HSEsol predicts that SSe5V2Zr (P3m1) has a calculated band gap of 0.00 eV.
SCAN gives Ga2InN4Y (I-4) a calculated band gap of 1.64 eV.
HSE06@PBE predicts that InLuO8Ta2 (P2) (under biaxial strain of +3% in the (001) plane) has a calculated band gap of 5.34 eV.
r2SCAN gives ordered K2LiAs0.5P0.5 (Amm2) a calculated band gap of 1.21 eV.
r2SCAN+rVV10 predicts that Al3AsPSb (Imm2) has a calculated band gap of 1.36 eV.
PBE predicts that Hf3SnO8 (Pmm2) (+2% uniaxial strain along [100], other dimensions held) has a calculated band gap of 2.47 eV.
HSE06@PBE predicts that AlAs6Ga5 (P3m1) (at the lattice parameters of Ga5AlP6) has a calculated band gap of 1.73 eV.
RPBE+U predicts that NbO6Sr2Ti (Fm-3m) has a calculated band gap of 0.00 eV.
vdW-DF-C09 gives LaLuTe6 (Amm2) (+1.2% [100] uniaxial strain) a calculated band gap of 0.00 eV.
AM05 gives CoCu (P63/mmc) a calculated band gap of 0.00 eV.
Experiment gives MoSSe (P3m1) a band gap of 1.96 eV (film, 1 layer, 13 K, scanning tunnelling spectroscopy). PBE+D3(BJ) predicts that MoSSe (P63mc) has a calculated band gap of 0.69 eV.
LDA gives SrBi2TiO6 (P4/mmm) a calculated band gap of 0.00 eV.
PBEsol predicts that CeLi2Se4Y (C2/m) has a calculated band gap of 0.00 eV.
revTPSS predicts that ordered Ge0.25Si0.75 (C2) (under biaxial strain of -4.5% in the (001) plane) has a calculated band gap of 0.00 eV.
When In0.5Ga0.5N (alloy, wurtzite, P63mc) is measured, the band gap is 1.75 eV (film, 295 K, optical absorption). HSE06@PBE predicts that ordered In0.5Ga0.5N (P3m1) (+1% [0001] uniaxial strain) has a calculated band gap of 1.20 eV.
PBEsol predicts that AsBrNi2 (P-4m2) (ε = +3.6% along [100], all other strain components zero) has a calculated band gap of 0.00 eV.
HSE06@PBE gives ordered Mg0.5Zn0.5SiN2 (P21) (ε = -4.5% along [001], all other strain components zero) a calculated band gap of 5.43 eV.
As measured, Cu2O (Pn-3m) has a band gap of 2.17 eV (cuprite). GW (G0W0@PBEsol) gives Cu2O (Pn-3m) a calculated band gap of 1.16 eV.
LDA predicts that PbS2Se2Ti (P3m1) has a calculated band gap of 0.00 eV.
In the lab, unstrained BBe2F2KO3 (R32) shows an optical gap of 8.43 eV (UV absorption edge). HSE06@PBE predicts that BBe2F2KO3 (R32) (+1.6% [11-20] uniaxial strain) has a calculated band gap of 8.02 eV.
LDA predicts that MgZnSSe (R3m) has a calculated band gap of 1.78 eV.
PBE predicts that Li8BaSrB4O12 (Cmmm) has a calculated band gap of 4.10 eV.
r2SCAN+D3(BJ)-ATM gives TaNb3S8 (P2/m) a calculated band gap of 0.00 eV.
r2SCAN+rVV10 predicts that O8PbSi2Sn (Pmmm) (at the lattice parameters of SnGeSi2O8) has a calculated band gap of 2.66 eV.
Experiment gives KTa0.5Nb0.5O3 (alloy) a band gap of 3.6 eV. r2SCAN predicts that ordered KTa0.5Nb0.5O3 (R3m) has a calculated band gap of 2.68 eV.
PBE gives Ca2Cu (Pnma) (ε = +3.6% along [100], all other strain components zero) a calculated band gap of 0.00 eV.
PBEsol gives IPPd2Sb2 (P21) (at the lattice parameters of Pd2PSb2Br) a calculated band gap of 0.00 eV.
r2SCAN gives ordered InGa0.5Al0.5O3 (P-6m2) a calculated band gap of 2.18 eV.
HSE06+D3(BJ)-ATM gives zinc-blende GeC (F-43m) (+3.6% uniaxial strain along [111]) a calculated band gap of 2.27 eV.
r2SCAN gives ThRu3Si2 (P6/mmm) (+3% biaxial strain in the (11-20) plane) a calculated band gap of 0.00 eV.
revPBE predicts that FeO6Pb2Ta (Fm-3m) (remark: not the ground state) has a calculated band gap of 0.39 eV.
PBE predicts that Sr2TiZrO6 (P4/mmm) has a calculated band gap of 1.83 eV.